How well do first-principles methods describe PrH3O3 (P63/m)?

Lattice constant a. Calculations give 6.536 Å with DFT (PBE). Experiment gives 6.47 Å (hexagonal), 6.48 Å (Y(OH)3 type), 6.454 Å (hexagonal) and 6.45 Å (hexagonal).

Formation energy. Calculations give -2.063 eV/atom with DFT (r2SCAN). Measurements give -1419 kJ/mol, or -2.101 eV/atom (formation enthalpy, 298 K).

Lattice constant c. Calculations give 3.738 Å with DFT (PBE). In the lab it is 3.772 Å (hexagonal), 3.769 Å (single crystal, single-crystal XRD) and 3.77 Å (Y(OH)3 type).